{"compound": "chalcopyrite InGaP2", "space_group": "I-42d", "expt.": "InGaP2 (alloy, F-43m): band gap 1.9 eV (295 K)", "method": "HSE06", "calculated minimum direct band gap [eV]": 2.04}
{"compound": "SiB2O5", "space_group": "C222_1, No. 20", "method": "r2SCAN", "density [g/cm³]": 1.96, "E_compound − E_competing phases [meV/atom]": 53, "cohesive energy Ec [eV/atom]": 6.58}
{"compound": "Rb2Si4O9", "space_group": "P-1, No. 2", "expt.": "Rb2Si4O9 (amorphous): density 2.862 g/cm³", "method": "r2SCAN", "density [g/cm³]": 2.81, "E_compound − E_competing phases [meV/atom]": -2, "cohesive energy Ec [eV/atom]": 5.91}
{"compound": "Ag6MgY2", "space_group": "I4/mmm, No. 139", "system": "(112)-oriented surface", "method": "r2SCAN", "surface energy γ [J m⁻²]": 1.0}
{"compound": "ordered Ba0.5Sr0.5VO3", "space_group": "P4/mmm, No. 123", "method": "r2SCAN", "density [g/cm³]": 5.97, "E_compound − E_competing phases [meV/atom]": 41, "cohesive energy Ec [eV/atom]": 6.02, "DOS at the Fermi level [per eV per atom]": 0.29}
{"compound": "ordered Sn0.75Ge0.25S", "space_group": "R3, No. 146", "expt.": "Sn0.75Ge0.25S (Pnma): smallest direct gap 1.31 eV (nanostructure, diffuse reflectance), band gap 1.27 eV (nanostructure, diffuse reflectance)", "method": "r2SCANh", "calculated minimum direct band gap [eV]": 2.01, "calculated E_gap with SO coupling [eV]": 1.95, "density [g/cm³]": 4.65, "E_compound − E_competing phases [meV/atom]": 41}
{"compound": "V5TaSi2", "space_group": "P-4m2, No. 115", "method": "r2SCAN", "ΔHf [eV/atom]": -0.4}
{"compound": "AlSrSi", "space_group": "P-6m2, No. 187", "method": "r2SCAN, from the optical spectrum", "plasma frequency of the Drude term [eV]": 3.98}
{"compound": "Cu7Bi8AgO8S8", "space_group": "P-4m2, No. 115", "method": "r2SCAN+rVV10", "bulk modulus K [GPa]": 99}
{"compound": "Sb2As", "space_group": "P-3m1, No. 164", "system": "(10-10)-oriented surface", "method": "r2SCAN+rVV10", "workfunction [eV]": 4.6}
{"compound": "Hf2B2N", "space_group": "R-3m, No. 166", "method": "r2SCAN", "ΔHf [eV/atom]": -1.4}
{"compound": "cubic germanium monotelluride", "space_group": "Fm-3m, No. 225", "expt.": "GeTe (R3m): formation enthalpy -7.8 kcal/mol (298 K)", "method": "HSE06", "ΔHf [eV/atom]": 0.0}
{"compound": "PtCoAgO4", "space_group": "Imma, No. 74", "method": "r2SCAN", "ΔHf [eV/atom]": -0.8}
{"compound": "RuV2Si", "space_group": "Ama2, No. 40", "method": "linear response in PBEsol", "total EPC strength": 0.37}
{"compound": "TaHfLuO3", "space_group": "P-6, No. 174", "method": "r2SCAN", "G [GPa]": 123, "Young's modulus E [GPa]": 311}
{"compound": "CuK5O4", "space_group": "P2_1/c, No. 14", "system": "temperature: 300", "method": "Boltzmann equation in PET-MAD, on a structure that the potential relaxed and DFT didn't", "wave-like tunneling fraction of κL at room temperature from the Boltzmann transport equation with a machine learning potential [%]": 22.14, "4-phonon scattering normalised by total scattering for heat-transporting modes at room temperature (phonon Boltzmann equation, MLFF) [%]": 14.7, "phonon mean free path at 50% cumulative lattice thermal conductivity at room temperature (BTE, machine-learning potential) [nm]": 8.8, "κ_lat (a axis, 300 K, MLIP-BTE) [W/m-K]": 1.70, "lattice thermal conductivity along the b axis at room temperature from the Boltzmann transport equation with a machine-learning potential [W/m-K]": 1.15, "c-axis lattice thermal conductivity at room temperature from the Boltzmann transport equation with a machine-learned potential [W/m-K]": 1.15}
{"compound": "MgSiAs2", "space_group": "C222", "system": "(110) surface", "method": "r2SCAN", "surface energy γ [J m⁻²]": 0.8}
{"compound": "ZnCN2", "space_group": "R-3m", "method": "HSE06", "calculated minimum direct band gap [eV]": 4.77}
{"compound": "SnCa3Te4", "space_group": "Pm-3m, No. 221", "method": "r2SCAN, of the electrons alone, at long wavelengths", "optical birefringence": 0.000, "refractive index n": 3.593}
{"compound": "Cu2SiTe3", "space_group": "Cc", "system": "temperature: 600, bands: hse06, carriers: electrons, doping: 19", "method": "AMSET without the carriers' screening of phonons (r2SCAN's bands fitted to HSE06's, with spin-orbit coupling)", "fraction of electron scattering due to polar phonons in the pure crystal at 600 K [%]": 58, "electron POP scattering rate at 600 K (undoped crystal) [per ps]": 18.2, "Seebeck coefficient calculated with AMSET at 600 K and an electron concentration of 10¹⁹ cm⁻³ [μV K⁻¹]": -334}
{"compound": "AlSi2ON3", "space_group": "P21/m", "system": "temperature: 300, grain: 20", "method": "r2SCAN", "lattice contribution to the thermal conductivity at room temperature, maximized over direction (Boltzmann equation, r2SCAN functional) [W/m-K]": 195.81, "isotropic average of the lattice thermal conductivity tensor at room temperature without isotopic disorder (phonon Boltzmann equation, r2SCAN meta-GGA) [W/m-K]": 120.81, "four-phonon contribution to the total scattering rate of heat-carrying phonons at room temperature (BTE, r2SCAN) [%]": 2.5, "mean free path above which phonons carry half of the heat at room temperature (Boltzmann transport, r²SCAN) [nm]": 164.9, "lattice thermal conductivity along the a axis at room temperature from the Boltzmann transport equation with r2SCAN [W/m-K]": 76.06, "κph(300 K) parallel to b from the Peierls–Boltzmann equation at the r²SCAN level [W/m-K]": 195.81}
{"compound": "Mg2SnAs2", "space_group": "P-3m1", "method": "r2SCAN+rVV10", "V/N [Å³/atom]": 24}
{"compound": "K2NaTe2I", "space_group": "P63/mmc", "method": "r2SCAN+rVV10", "V/N [Å³/atom]": 39}
{"compound": "CdSb2", "space_group": "Pna2_1, No. 33", "method": "r2SCAN+rVV10", "lattice contribution to the thermal conductivity at room temperature, maximized over direction (Boltzmann equation, r2SCAN functional) [W/m-K]": 3.15}